{"compound": "(210) orthorhombic La2O5Sn surface", "space_group": "Pnma", "method": "r2SCAN", "IP [eV]": 6.02}
{"compound": "trigonal C9Ta14TiV3", "space_group": "P3", "method": "r2SCAN", "formation enthalpy [eV per atom]": -0.65}
{"compound": "tetragonal BiF2Sr2", "space_group": "I4/mmm", "method": "r2SCAN+rVV10, for the best-conducting or the mean polarisation", "lowest plasmon energy (best-conducting or mean polarization) [eV]": 2.59}
{"compound": "trigonal BrInTe", "space_group": "P3m1", "method": "r2SCAN+rVV10", "calculated Kane parameter Ep for the transition across the lowest direct bandgap [eV]": 7.93}
{"compound": "rhombohedral Ba6ORb12", "space_group": "R-3", "method": "r2SCAN", "mean atomic volume [A^3/atom]": 80.5}
{"compound": "rhombohedral Ag2F4Li3", "space_group": "R-3m", "method": "r2SCAN, Reuss's bound at 300 K", "BR (300 K, r2SCAN) [GPa]": 72.4}
{"compound": "tetragonal Ag2CdO4Si", "space_group": "I-4", "method": "r2SCAN", "bulk modulus [GPa]": 102}
{"compound": "rhombohedral Be13Cu2Te14", "space_group": "R3m", "method": "r2SCAN+rVV10", "bulk modulus [GPa]": 62}
{"compound": "SiTe2", "space_group": "P21/c", "system": "temperature: 300", "method": "derived from AMSET without the carriers' screening of phonons (r2SCAN's bands fitted to HSE06's, with spin-orbit coupling), and from the phonons' Boltzmann equation (r2SCAN+rVV10)", "peak n-type ZT at 900 K with the lattice thermal conductivity scaled from 300 K": 1.54}
{"compound": "orthorhombic GeSn2Te3", "space_group": "Pnma", "method": "AMSET without the carriers' screening of phonons (r2SCAN's bands fitted to HSE06's, with spin-orbit coupling)", "AMSET-calculated mobility at 600 K for an electron concentration of 10¹⁹ cm⁻³ [cm²/(V s)]": 82}
{"compound": "rhombohedral C10Mo4Sc4TaTi", "space_group": "R-3m", "method": "r2SCAN", "modulus of rigidity [GPa]": 140, "modulus of elasticity in tension [GPa]": 356}
{"compound": "(001) triclinic Ca2O6ScTa surface", "space_group": "P-1", "method": "r2SCAN", "remark": "may be polar", "surface formation energy [J/m2]": 1.55}
{"compound": "(100) orthorhombic O13Sc6Ti2 surface", "space_group": "Amm2", "method": "r2SCAN", "surface formation energy [J/m2]": 1.23}
{"compound": "CaZn", "space_group": "Pm-3m", "method": "PBEsol", "modulus of rigidity [GPa]": 24, "modulus of elasticity in tension [GPa]": 59}
{"compound": "orthorhombic ordered AsTe0.5S0.5", "space_group": "Imm2", "method": "r2SCAN+rVV10", "mean atomic volume [A^3/atom]": 27.0}
{"compound": "trigonal As2Ge2Se5", "space_group": "P-3m1", "method": "HSE06 with spin-orbit coupling where it matters, at 300 K", "conduction-band DOS effective mass from HSE06 [m₀]": 1.15}
{"compound": "tetragonal Al2FeO4", "space_group": "I4_1/amd", "system": "temperature: 300", "method": "Boltzmann equation in r2SCAN+U", "average phonon linewidth-to-frequency ratio at 300 K from the Boltzmann transport equation with r2SCAN+U [%]": 1.31, "wave-like tunneling fraction of the lattice thermal conductivity at 300 K from the Boltzmann transport equation with r2SCAN+U [%]": 4.22}
{"compound": "cubic MoRe2Ta", "space_group": "Fm-3m", "method": "r2SCAN", "mean atomic volume [A^3/atom]": 15.7}
{"compound": "(011) orthorhombic Nb2CH2 surface", "space_group": "Fdd2", "method": "r2SCAN", "surface formation energy [J/m2]": 1.48}
{"compound": "orthorhombic AsRh4Si3", "space_group": "Cmc2_1", "method": "r2SCAN", "total magnetic moment per atom [μ_B/atom]": 0.00}
{"compound": "hexagonal Hf2Ir3Zr3", "space_group": "P6_3/mcm", "method": "linear response in r2SCAN", "EPC constant λ calculated with r2SCAN": 0.83}
{"compound": "(101) monoclinic B4FeGd2Os surface", "space_group": "P2_1/m", "method": "r2SCAN", "vacuum work function [eV]": 2.67}
{"compound": "(112) tetragonal GeIn2MgN4 surface", "space_group": "I-4", "method": "r2SCAN+rVV10", "remark": "may be polar", "surface formation energy [J/m2]": 2.26}
{"compound": "(101) orthorhombic HoPdSc surface", "space_group": "Pnma", "method": "r2SCAN", "surface formation energy [J/m2]": 1.34}
{"compound": "trigonal LuO6Ra2Ta", "space_group": "P-3m1", "method": "PBE0", "calculated Eg [eV]": 5.76}
{"compound": "orthorhombic BiBrCdO2", "space_group": "Pnma", "method": "HSE06+D3", "calculated Eg [eV]": 3.49, "measured": "BiBrCdO2 (alloy, I4/mmm): band gap 2.76 eV (nanostructure, diffuse reflectance)"}
{"compound": "(100) orthorhombic As5Ga surface", "space_group": "Pbam", "method": "r2SCAN+rVV10", "IP [eV]": 5.08}
{"compound": "Ti3GaC2", "space_group": "P63/mmc", "system": "(10-10) surface", "method": "r2SCAN", "surface formation energy [J/m2]": 2.10}
{"compound": "rhombohedral AgAl2F12Na5", "space_group": "R3", "method": "r2SCAN", "total magnetic moment per atom [μ_B/atom]": 0.00}
{"compound": "tetragonal CdGeIn2N4", "space_group": "I-42m", "method": "r2SCAN+rVV10", "modulus of rigidity [GPa]": 62, "modulus of elasticity in tension [GPa]": 165}
{"compound": "Bi2HfO4S", "space_group": "P21/c", "method": "HSE06 with spin-orbit coupling", "Eg (HSE06+SOC) [eV]": 1.53, "HSE06 spin-splitting energy ΔE at the VBM [meV]": 0.000, "VBM k-linear spin-splitting strength (HSE06+SOC) [eV Å]": 0.00, "Rashba contribution to the spin texture at the valence band edge (HSE06) [%]": 0.00, "HSE06 spin-splitting energy ΔE at the CBM [meV]": 0.000, "coefficient of the k-linear term in the conduction-band-edge spin splitting calculated with HSE06 [eV Å]": 0.00}
{"compound": "TiWMo2O8", "space_group": "Cmc21", "method": "HSE06", "mean atomic volume [A^3/atom]": 11.3}